{"formula": "LaPdSn2", "sg": "Cmcm, No. 63", "xc": "PET-OMAD-S (machine-learned potential)", "volume [Å³ per atom]": 25}
{"formula": "TaW5As6", "sg": "Amm2, No. 38", "xc": "PET-OMAD-S (machine-learned potential)", "volume [Å³ per atom]": 16}
{"formula": "RbIO2F2", "sg": "Pca21", "xc": "SevenNet-0 (machine-learned potential)", "volume [Å³ per atom]": 20}
{"formula": "ditungsten boride", "sg": "I4/mcm, No. 140", "xc": "SevenNet-0 (machine-learned potential)", "volume [Å³ per atom]": 13, "expt.": "volume 12.26 Å³/atom (diffraction)"}
{"formula": "nickel(II) selenide", "sg": "R-3m, No. 166", "xc": "r2SCAN+D3(BJ)", "volume [Å³ per atom]": 18, "expt.": "NiSe (P63/mmc): volume 15.55 Å³/atom (diffraction)"}
{"formula": "InGa2N3", "sg": "Pmn21, No. 31", "xc": "PET-MAD-S 1.6+D3(BJ) (machine-learned potential)", "volume [Å³ per atom]": 13}
{"formula": "Zn3Al5", "sg": "R-3m", "xc": "DFT-LDA", "volume [Å³ per atom]": 15}
{"formula": "ZrCo2Al", "sg": "Pm-3m", "xc": "GGA-PBEsol", "volume [Å³ per atom]": 14}
{"formula": "HfZrNi3", "sg": "Cmc21", "xc": "GGA-PBEsol", "volume [Å³ per atom]": 15}
{"formula": "MoPd5Cu2", "sg": "Fmmm, No. 69", "xc": "r²SCAN", "volume [Å³ per atom]": 14}
{"formula": "Ca3NiIn3Ge2", "sg": "P-62m, No. 189", "xc": "GGA-PBEsol", "volume [Å³ per atom]": 22}
{"formula": "Ti4NiZn", "sg": "P4/mmm", "xc": "SG4", "volume [Å³ per atom]": 15}
{"formula": "Sn3Ge2C3", "sg": "R3m", "xc": "revTPSS", "volume [Å³ per atom]": 18}
{"formula": "FeCu2Al4", "sg": "Fmmm, No. 69", "xc": "GGA-PBEsol", "volume [Å³ per atom]": 14}
{"formula": "Ge2SbTe4", "sg": "C2/m, No. 12", "xc": "PET-OMat-S (machine-learned potential)", "volume [Å³ per atom]": 32}
{"formula": "Ba3Pd2Ag7", "sg": "R-3m", "xc": "r2SCAN+D3(BJ)-ATM", "volume [Å³ per atom]": 23}